First-principles data

Measurements on Ti3O5 (C2/m) find a formation enthalpy of -2459 kJ/mol (298 K, Kubaschewski thermochemical tables). At the DFT-PBEsol level, Ti3O5 [Cmcm] shows a ΔH_f of -3.03 eV/atom. According to DFT-PBE, MoSiC2 [P63mc] has a ΔH_f of 0.25 eV/atom. As measured, Cl2Pb (Pnma) has a formation enthalpy of -359.4 kJ/mol (298 K). At the RPBE level, Cl₂Pb [Fm3̄m] (remark: doubtful: it includes the strain energy of another functional's geometry) shows a ΔH_f of -1.08 eV/atom. According to DFT-PBE, the B₂NP (112̄0) surface [P3m1] (7.2 Å film) (remark: doubtful: it includes the strain energy of another functional's geometry) has an E_surf of -0.10 J m⁻². At the DFT-PBE level, Ge₂InO₇Sc [C2] shows a bulk modulus of 134 GPa. At the r²SCAN+D3(BJ)-ATM level, the CNTi₂ (112̄0) surface [R3̄m] (4.5 Å film) shows a DOS within ~0.2 eV of E_F of 0.368 states/eV per atom. According to DFT-PBE, LiKF2 [I-42d] has a volume of 14.8 Å³ per atom. According to DFT-PBE, a (110) film of NiPt (about 8 Å thick ({100} on the underlying cubic axes), with Au for the outermost Pt) has an average nearest-neighbor distance of 2.584 Å, a separation of the outermost nuclei along the surface normal of 6.056 Å and a nearest-neighbor distance between a substituted site and the rest of the film of 2.659 Å. At the DFT-HSE06 level, a sulfur dopant on a phosphorus site (site 1 of 3) in Al₂Ga₄N₃P₃ [P3m1] (1 in 9) (remark: doubtful) shows a M_tot per cell of 0.500 μ_B and a maximum local spin moment of 0.027 μ_B. According to SevenNet-0+D3(BJ) (machine-learned potential), neutral antisite phosphorus on the arsenic sublattice (site 4 of 5) in As₅In₆P [Cm] (36-atom cell, from the pure elements) has an E_form of 0.00 eV. According to DFT-r2SCAN, the MnP-type GeNi (001) surface (8.6 Å film) (remark: doubtful) has a DOS within ~0.2 eV of E_F of 0.440 states/eV per atom. According to rSCAN, Li3Ag3Sn2 [Pmm2] has a DOS within ~0.4 eV of E_F of 0.280 states/eV per atom. According to DFT-PBEsol, the (11-20) surface of InGa2AsSb2 [P3m1] (8.6 Å film) has an E_surf of 0.53 J m⁻². At the DFT (LDA) level, the O₄TiV (010) surface [Cmmm] (12.9 Å film) shows a vacuum work function of 5.45 eV. According to DFT-PBEsol, PtRu₃ [Pm3̄m] has a theoretical density of 15.10 g cm⁻³, an average nearest-neighbor distance of 2.686 Å, an a-axis lattice constant of 3.798 Å, a mean separation ⟨d⟩ between platinum and its 12 closest neighbors of 2.686 Å and a mean separation ⟨d⟩ between ruthenium and its 12 closest neighbors of 2.686 Å. At the DFT-r2SCAN level, C substituting for B (site 2 of 2) in TaZnB4 [Pmmm] (3.12% C) shows a DOS within ~0.4 eV of E_F of 0.165 states/eV per atom.